First-principles data

PET-OMat-S (machine-learned potential) gives Al1 B3 N3 P1 [Cm, #8] (remark: without LO-TO splitting) a highest zone-center phonon frequency of 1127 cm⁻¹.
DFT-PBEsol predicts that Mo1 N2 Ti1 [P4/mmm, #123] (remark: without LO-TO splitting) has a highest zone-center phonon frequency of 519 cm⁻¹.
DFT-PBE gives ordered Mo0.25W0.75 [Fm-3m, #225] (remark: without LO-TO splitting) a highest zone-center phonon frequency of 214 cm⁻¹.
PET-MAD-S 1.6 (machine-learned potential) predicts that cinnabar HgTe ((0001) biaxial strain, ε = +2.25%) (remark: without LO-TO splitting) has a highest zone-center phonon frequency of 183 cm⁻¹. Measurements on HgTe (zinc blende, F-43m) find a highest zone-centre phonon of 116 cm⁻¹ (film, 1.5 K, resonant Raman scattering).
DFT-PBEsol gives Pd5 Se1 Tl1 [P4/mmm, #123] (using the Pd5CaSe cell parameters) (remark: without LO-TO splitting) a highest zone-center phonon frequency of 204 cm⁻¹.
SevenNet-0 (machine-learned potential) gives Cl1 Lu4 O4 P1 [C2/m, #12] (remark: without LO-TO splitting) a highest zone-center phonon frequency of 556 cm⁻¹.
DFT-r2SCAN predicts that SiSn [R-3m] (remark: without LO-TO splitting) has a highest zone-center phonon frequency of 451 cm⁻¹.
AM05 gives hcp Cd ((0001) biaxial strain, ε = -1%) (remark: without LO-TO splitting) a highest zone-center phonon frequency of 125 cm⁻¹.
PET-OMAD-S+D3(BJ) (machine-learned potential) predicts that cubic perovskite PbTiO3 (remark: without LO-TO splitting) has a highest zone-center phonon frequency of 488 cm⁻¹. Experiment gives PbTiO3 (tetragonal, P4mm) a highest zone-centre phonon of 794 cm⁻¹ (single crystal, A1(LO3) mode, Raman).
PET-OMat-S (machine-learned potential) predicts that Nb1 W1 [Cmmm, #65] (under uniaxial strain of +1.5% in the [010] direction, other dimensions fixed) (remark: without LO-TO splitting) has a highest zone-center phonon frequency of 211 cm⁻¹.
DFT-PBE predicts that B1 TiC (remark: without LO-TO splitting) has a highest zone-center phonon frequency of 513 cm⁻¹.
GFN1-xTB (tight binding) predicts that As1 B1 In4 P4 [Imm2, #44] (remark: without LO-TO splitting) has a highest zone-center phonon frequency of 561 cm⁻¹.
optB88-vdW predicts that SnGe [F-43m] (at 4 GPa) (remark: without LO-TO splitting) has a highest zone-center phonon frequency of 239 cm⁻¹.
DFT-r2SCAN gives a sheet of Hf1 S2 (under an in-plane biaxial strain of +3%) (remark: without LO-TO splitting) a highest zone-center phonon frequency of 311 cm⁻¹.
PET-OMat-S (machine-learned potential) gives Hg1 Pb1 Pt10 Si2 [Pmmm, #47] (remark: without LO-TO splitting) a highest zone-center phonon frequency of 353 cm⁻¹.
PET-OMat-S (machine-learned potential) predicts that CuAu-ordered Ga2SbAs [P-4m2] (-0.8% biaxial strain in the (100) plane) (remark: without LO-TO splitting) has a highest zone-center phonon frequency of 235 cm⁻¹.